DFT results

PBEsol gives NiAl2 (Immm, orthorhombic) a D(E) averaged from about 0.2 eV below to about 0.2 eV above EF of 0.266 states/eV per atom and a mean carrier speed at the Fermi energy of 7.723 10⁵ m/s.

r2SCAN gives AlNi2As (Pmn2_1, orthorhombic) (ε_biax = +1.6% in the (001) plane, all other strains zero) a D(E) averaged from about 0.2 eV below to about 0.2 eV above EF of 0.305 states/eV per atom.

PBEsol predicts that Ta (Im-3m, cubic) (external pressure of 6 GPa) has a D(E) averaged from about 0.2 eV below to about 0.2 eV above EF of 1.267 states/eV per atom, a mean carrier speed at the Fermi energy of 6.332 10⁵ m/s and a melting point of 3288 K. As measured, Ta (Im-3m) at ambient pressure has a melting point of 3287 K.

PBE predicts that TiCsBr3 (P6_3/mmc, hexagonal) (+2% [1-100] uniaxial strain) has a D(E) averaged from about 0.2 eV below to about 0.2 eV above EF of 0.730 states/eV per atom, a spin polarisation in the vicinity of the Fermi level of 82.65 %, a largest on-site spin moment of 1.151 μB, a strain energy of 0.415 meV per atom and a uniaxial stress (tension positive) of 0.300 GPa.

PBEsol gives GaIn2Se3 (Immm, orthorhombic) (lattice fixed to that of In2GaTe3) a D(E) averaged from about 0.2 eV below to about 0.2 eV above EF of 0.378 states/eV per atom.

PBEsol gives Al2Cu3Ni3 (R-3m, rhombohedral) a D(E) averaged from about 0.2 eV below to about 0.2 eV above EF of 0.518 states/eV per atom.

PBEsol gives WZrSe4 (P4/mmm, tetragonal) a D(E) averaged from about 0.2 eV below to about 0.2 eV above EF of 0.953 states/eV per atom.

PBEsol predicts that GeBiSbTe4 (R3m, rhombohedral) ((0001) in-plane biaxial strain of -1%) (remark: doubtful) has a D(E) averaged from about 0.2 eV below to about 0.2 eV above EF of 0.239 states/eV per atom.

LDA predicts that AlGa2InSe6 (R3, rhombohedral) (remark: doubtful: the k-mesh, or the interpolation on it, may be too coarse) has a D(E) averaged from about 0.2 eV below to about 0.2 eV above EF of 0.012 states/eV per atom.

PBEsol gives Ta2TiVC4 (C2/m) a D(E) averaged from about 0.2 eV below to about 0.2 eV above EF of 0.413 states/eV per atom.

r2SCAN gives CuNiIr (Fmm2, orthorhombic) a D(E) averaged from about 0.2 eV below to about 0.2 eV above EF of 0.994 states/eV per atom, a mean carrier speed at the Fermi energy of 3.443 10⁵ m/s, a spin polarisation in the vicinity of the Fermi level of -51.98 % and a largest on-site spin moment of 0.829 μB.

r²SCAN+rVV10 gives Cu2TlSe2 (I4/mmm) (+2.4% biaxial strain in the (100) plane, other dimensions held) a D(E) averaged from about 0.2 eV below to about 0.2 eV above EF of 0.448 states/eV per atom.